Computed values

We ran r²SCAN on NpO2 (Fm-3m) and found that its volume is 13.3 Å³/atom. As measured, it has a volume of 13.37 Å³/atom (diffraction).
We ran HSE on YbH<sub>2</sub>O<sub>2</sub>Cl (#11) and found that its density of states within about 0.4 eV of the Fermi level is 0.387 states/eV per atom.